| formula | symmetry | system | functional | result | experimental value |
|---|---|---|---|---|---|
| MgV2O4 | Imma | - | AM05 | mean density of states in a window of roughly ±0.4 eV centred on EF 0.480 states/eV per atom; spin polarization near the Fermi level 84.74 %; largest on-site spin moment 2.021 Bohr magnetons | MgV2O4 (tetragonally distorted spinel, I-4m2): ordered moment = 0.47 μB (for V, neutron diffraction) |
| Ge2Si | Cmc21 | (100) surface, 11.8 Å film, hydrogen-capped | MACE-MPA-0 (machine-learned potential) | excess energy per unit surface area vs. the bulk and free H2 molecules 0.181 J m⁻² | - |
| InGa3Se3S | - | neutral Se vacancy (next to 3 Ga) in a sheet, 48-atom cell, from the pure elements | hybrid DFT (HSE06) | energy of formation 3.17 eV | - |
| V2NAs | P63/mmc | (11-20) surface, 7.6 Å film | DFT (r2SCAN) | average nearest-neighbour interatomic distance 2.087 Å; distance between the top and bottom atomic planes of the slab 7.121 Å; shortest interatomic distance 1.906 Å | - |
| LuCuO3(100) | Pnma | 9.1 Å thin film | r2SCAN+D3(BJ)-ATM | calculated band gap Eg 0.43 eV | - |
| Fe8Pt6CoPd | P-1 | - | EAM (force field) | modulus of rigidity (Hill average) 52.82 GPa; VRH Young's modulus 145.6 GPa; maximum phonon frequency at Γ (simulation cell) 248.3 cm-1; mixing enthalpy with respect to C2/m Fe4Pt3Co and C2/m Fe4Pt3Pd 1.721 meV/atom; Poisson's ratio νH in the Hill approximation 0.378; speed of sound (longitudinal, polycrystalline) 4.288 km/s | - |
| CoGa2Al6(110) | Immm | 13.5 Å thin film | DFT (r2SCAN) | average nearest-neighbour interatomic distance 2.411 Å; distance between the top and bottom atomic planes of the slab 11.55 Å; shortest interatomic distance 2.306 Å | - |
| Fe4Ni | R-3m | - | EAM (force field) | second-order elastic constant C11 136.4 GPa; second-order elastic constant C12 110.4 GPa; second-order elastic constant C13 47.93 GPa; second-order elastic constant C33 150.2 GPa; second-order elastic constant C44 -11.85 GPa | - |